Simulation summary

| Formula | Symmetry | Case | Method | Remark | Result | measured |
|---|---|---|---|---|---|---|
| ordered Ta0.25Nb0.75C | Pm-3m | - | DFT (PBEsol) | - | lattice parameter a 4.445 Å | - |
| SnSi3 | P3m1 | (11-20) surface, 4.0 Å film, hydrogen-capped | r2SCAN meta-GGA | - | centre-to-centre vertical distance between the film's highest and lowest atoms other than hydrogen 2.126 Å; minimum interatomic distance excluding H atoms 2.341 Å | - |
| MgY2GeSb | Pmc21 | - | r²SCAN+rVV10 | - | mean density of states in a window of roughly ±0.4 eV centred on E_F 0.394 states/eV per atom | - |
| CaMgRb2F6 | Fm-3m | - | DFT (PBEsol) | - | average electron effective mass 0.48 m₀ | - |
| Hg3S2Se(010) | Cm | slab thickness = 19.0 Å | HSE06 hybrid DFT | - | ionization potential (IP) 5.84 eV | - |
| In2Ga2P3As | Pmm2 | neutral As-on-P antisite (site 2 of 2), 32-atom cell, from the pure elements | DFT (PBE) | doubtful: it includes the strain energy of another functional's geometry | formation energy 0.23 eV | - |
| magnesium metasilicate(100) | C2/m | slab thickness = 6.3 Å | HSE06@PBE | - | computed bandgap 6.59 eV | bulk MgSiO3 (enstatite, Pbca): band gap = 8.8 eV (300 K, normal-incidence specular reflectance) |
| ordered InTe0.75S0.25 | - | 2D sheet | DFT (PBEsol) | doubtful | ionization potential (IP) 5.23 eV | - |
| NiClI | R3m | 2D sheet, 3-layer stack | PET-OMat-S+D3(BJ) (machine-learned potential) | - | energy of cleavage 0.36 J m⁻² | - |
| RuNiSi4(101) | P4/mmm | slab thickness = 15.9 Å | r²SCAN+rVV10 | - | electron work function 5.18 eV | - |
| ordered Sn0.25Si0.5Ge0.25 | Fmm2 | - | DFT (PBEsol) | - | v_t (polycrystal) 2.808 km/s; elastic-constant Debye temperature T_D 317.6 K | - |
| SnHfTi2O8 | P3m1 | - | DFT (PBE) | - | mean atomic volume 27.2 A^3/atom | - |
| cobalt | Fm-3m | - | r2SCAN meta-GGA | - | mean density of states in a window of roughly ±0.4 eV centred on E_F 0.731 states/eV per atom; electron spin polarization in an energy window around E_F -65.13 %; maximum site-projected spin moment 1.875 μB | Co (cubic close-packed (fcc), nanocrystalline, Fm-3m): ordered moment = 1.8 μB (film, 21.6 nm, for Co, 300 K, SQUID magnetometry) |
| ordered Hf0.5Ti0.5WO4 | P2/m | - | DFT (PBEsol) | - | mean atomic volume 11.3 A^3/atom | - |
| ordered Hf0.5Zr0.5O2(110) | I41/a | slab thickness = 7.1 Å | PET-MAD-S 1.6 (machine-learned potential) | - | surface energy γ 1.23 J m⁻² | - |
| HfTa2C3(001) | I4/mmm | slab thickness = 6.7 Å | DFT (PBEsol) | - | electron work function 3.57 eV | - |
| Pb3SnI8 | - | 2D sheet | HSE06 hybrid DFT | - | computed bandgap 2.85 eV | - |
| antiferrodistortive ETO | - | - | HSE06 hybrid DFT | - | maximum site-projected spin moment 6.682 μB | - |
| ThOSe | P4/nmm | (100) surface, 8.0 Å film | HSE06 hybrid DFT | - | computed bandgap 2.66 eV | bulk ThOSe (P4/nmm): band gap = 1.65 eV (single crystal, single-crystal optical absorption) |
| Ta2W2O11 | R-3m | - | PBE+D3(BJ) | doubtful | hole effective mass m_h* harmonically averaged over directions 2.727 m₀ | - |
| ordered Hf0.5Ti0.5N(100) | P4/nmm | slab thickness = 6.3 Å | rev-vdW-DF2 | doubtful: it includes the strain energy of another functional's geometry | surface energy γ 3.10 J m⁻² | - |
| W2ReMoO8 | - | 2D sheet | MACE-MPA-0 (machine-learned potential) | - | ΔE_mix vs. isostructural 2D WMoO4 and 2D WReO4 -0.139 meV per atom | - |
| Ta4Nb2O15 | Cm | - | DFT (PBEsol) | - | formation energy -2.82 eV per atom | - |
| WC-type niobium nitride(11-20) | P-6m2 | slab thickness = 7.4 Å | PET-OMat-S (machine-learned potential) | - | surface energy γ 2.75 J m⁻² | - |
| In3GaN3As | P3m1 | neutral nitrogen vacancy (next to 4 In), supercell size: 32 atoms | DFT (PBEsol) | doubtful: the moment doesn't fit the electron count, so bands are partly filled on this k-mesh | net magnetic moment of the simulation cell (spin only) 0.543 μB; maximum site-projected spin moment 0.056 μB | - |
| PdNi3Si4 | P21/m | neutral nickel vacancy (site 1 of 3), supercell size: 32 atoms | r2SCAN meta-GGA | - | mean density of states in a window of roughly ±0.4 eV centred on E_F 0.290 states/eV per atom | - |
| NbWTe4 | - | sheet | WC | - | computed bandgap 0.00 eV | - |
| Cd2AsBr | P3m1 | (11-20) surface, 8.3 Å film | DFT (PBE) | - | computed minimum direct band gap 0.523 eV | - |
| wurtzite InSb | P63mc | (11-20) surface, 6.9 Å film | r2SCAN meta-GGA | - | electron affinity 4.20 eV | InSb (cubic, F-43m): electron affinity = 4.59 eV |
| ordered Mo0.5W0.5VO4 | P1 | - | PET-OMat-S (machine-learned potential) | doubtful | mean atomic volume 11.5 A^3/atom | - |
| ordered MgSi0.5Ge0.5O3 | Cm | - | DFT (PBE) | - | average electron effective mass 0.37 m₀ | - |
| Mg3Au | P63/mmc | (0001) surface, 12.8 Å film | r²SCAN+rVV10 | - | electron work function 3.43 eV | - |